{"formula": "Al₇N₂P₃As₂", "sg": "Imm2, orthorhombic", "case": "+1% [001] uniaxial strain", "xc": "DFT-PBEsol", "total energy per atom referenced to zero strain [meV/atom]": 0.368, "σ (uniaxial, tension positive) [GPa]": 0.705}
{"formula": "Mg₂SiO₄ (dimagnesium silicate)", "sg": "I4/mmm, tetragonal", "xc": "SevenNet-l3i5 (machine-learned potential)", "V/N [A^3/atom]": 9.4, "experimental value": "Mg2SiO4 (Pnma): volume 10.34 Å³/atom (diffraction)"}